Simulation summary

When KLiSe (P4/nmm) is measured, the volume is 24.62 Å³/atom (diffraction).
Q: What does WC give for KLiSe in P-6m2?
A: The mean atomic volume is 25.7 Å³ per atom.

Q: What does PBEsol give for GaInNAs in Pm?
A: The DOS within ~0.2 eV of E_F is 0.174 states/eV per atom, the Voigt–Reuss–Hill shear modulus is 30.83 GPa, the modulus of elasticity (Hill average) is 82.51 GPa, the Poisson's ratio (Voigt–Reuss–Hill average) is 0.338, the empirically estimated Vickers hardness is 4.655 GPa and the polycrystalline longitudinal elastic wave velocity v_l is 4.574 km s⁻¹.

Task: estimate the HSE06 result for InK2Cl5 in C2.
Answer: mean atomic volume 36.1 Å³ per atom

Q: What does vdW-DF-cx give for AlRuMg2 in P63/mmc (remark: doubtful: it includes the strain energy of another functional's geometry)?
A: The ΔH_f is -0.16 eV/atom.

Task: estimate the r²SCAN result for CuSi2 in Fm-3m.
Answer: DOS within ~0.2 eV of E_F 0.325 states/eV per atom and average electron speed at the Fermi level 11.67 10⁵ m/s

Experiment gives unstrained MgTe (P63mc) a volume of 32.42 Å³/atom (diffraction).
Q: What does PET-OMAD-S (machine-learned potential) give for MgTe in F-43m (-2% biaxial strain in the (111) plane)?
A: The mean atomic volume is 32.6 Å³ per atom.

Task: estimate the HSE06 result for InNiRhHg in F-43m.
Answer: frequency of the lowest Γ-point optical mode (negative values denote imaginary frequencies) 115.7 cm^-1

Task: estimate the PBEsol result for CsScTe2 in R3m.
Answer: hole effective mass (harmonic mean over directions) 0.330 m_e, Voigt–Reuss–Hill shear modulus 18.10 GPa, modulus of elasticity (Hill average) 45.64 GPa, elastic constant C11 50.83 GPa and elastic constant C12 19.72 GPa

Q: What does r²SCAN give for WSc5YO12 in P1?
A: The distance from oxygen to the furthest atom in its first coordination sphere is 2.315 Å.

Task: estimate the N12 result for ZnHgTe2 in I-42d (remark: without LO-TO splitting).
Answer: top zone-centre optical mode 176 cm^-1

Q: What does LDA give for Ti6Zn4AlCd in C2/m?
A: The DOS within ~0.4 eV of E_F is 1.015 states/eV per atom and the maximum site-projected spin moment is 0.000 Bohr magnetons.

Q: What does PBEsol give for InAuScLi in F-43m?
A: The ΔH_f is -0.66 eV/atom.

Task: estimate the r2SCAN+SOC result for Rb2SnCd2Te4 in C2/m.
Answer: mean atomic volume 36.9 Å³ per atom

Task: estimate the HSE12s result for AlSrBaGe in Amm2.
Answer: DOS within ~0.2 eV of E_F 0.423 states/eV per atom and average electron speed at the Fermi level 3.430 10⁵ m/s

Q: What does r2SCAN+D4 give for Al2In3N2P3 in R3m ([1-100] axis strained uniaxially by +2.4%)?
A: The mean atomic volume is 19.3 Å³ per atom.

Q: What does PBEsol+D3(BJ) give for PbZn2O4 in Cmmm?
A: The DOS within ~0.2 eV of E_F is 0.090 states/eV per atom.

Task: estimate the GW (G0W0@r2SCAN) result for SnPb3Te4 in P4/mmm.
Answer: theoretical lowest direct bandgap 0.660 eV

Task: estimate the GLLB-SC result for Co4P4SeS3 in R3 (ε_biax = -1.2% in the (10-10) plane).
Answer: theoretical lowest direct bandgap 1.810 eV

Task: estimate the PET-OMAD-S (machine-learned potential) result for Al2InZnSr in Imm2.
Answer: K_0 52 GPa

Task: estimate the MS1 result for HfNaKF6 in P312.
Answer: ΔH_f -3.44 eV/atom

When unstrained Mg2V2O7 (P-1) is measured, the static permittivity is 10.5 (polycrystal, microwave dielectric measurement).
Task: estimate the PBEsol result for β-magnesium pyrovanadate ([100] axis strained uniaxially by -0.8%).
Answer: static relative permittivity 12.6

Task: estimate the PBEsol result for AlInSTe in Pm.
Answer: mean atomic volume 25.5 Å³ per atom

Task: estimate the r²SCAN result for RuW2TiN4 in P-3m1.
Answer: DOS within ~0.2 eV of E_F 0.614 states/eV per atom

Q: What does r2SCAN+D3(BJ)-ATM give for Hf4CN in Cmmm?
A: The DOS within ~0.2 eV of E_F is 0.415 states/eV per atom.

Q: What does PBEsol give for Bi4O7 in P-1 (+2% biaxial strain in (001), no Poisson relaxation) (remark: without LO-TO splitting)?
A: The top zone-centre optical mode is 604 cm^-1.

Q: What does r²SCAN give for GaCuHf2 in Amm2?
A: The calculated density is 11.52 g cm⁻³, the mean distance to the closest neighbouring atom is 2.632 Å, the lattice parameter along the a axis is 4.013 Å, the lattice parameter b is 3.372 Å, the unit cell dimension c is 10.45 Å and the average distance from the Cu site to its 9 nearest neighbors is 2.749 Å.

Q: What does r²SCAN give for Ge3Si in Pmma (ε_biax = +1.5% in the (010) plane)?
A: The mean atomic volume is 22.6 Å³ per atom.

Q: What does HSE06 give for Sn2GeSi in P3m1?
A: The theoretical bandgap is 0.00 eV.

Task: estimate the PET-OMat-S (machine-learned potential) result for ZrS (zirconium monosulfide) in P4/nmm (remark: without LO-TO splitting).
Answer: top zone-centre optical mode 273 cm^-1

Q: What does PBEsol give for BiInO4 in C2/c?
A: The K_0 is 128 GPa.

Q: What does PET-OMat-S (machine-learned potential) give for Ag2CuIn in Pmmm (remark: doubtful)?
A: The Voigt–Reuss–Hill shear modulus is 22.90 GPa, the modulus of elasticity (Hill average) is 63.26 GPa, the Poisson's ratio (Voigt–Reuss–Hill average) is 0.381, the polycrystalline longitudinal elastic wave velocity v_l is 3.570 km s⁻¹, the speed of sound (shear waves, polycrystal) is 1.563 km s⁻¹ and the elastic Debye temperature θ_D is 202.6 K.

Task: estimate the LAK result for Sn2CdZnP2As2 in C2 ([001] axis strained uniaxially by +3%).
Answer: theoretical lowest direct bandgap 0.821 eV